## D022 Pd₃Tl
PBE results
V/N: 17 A^3/atom
measured: volume = 16.11 Å³/atom (diffraction)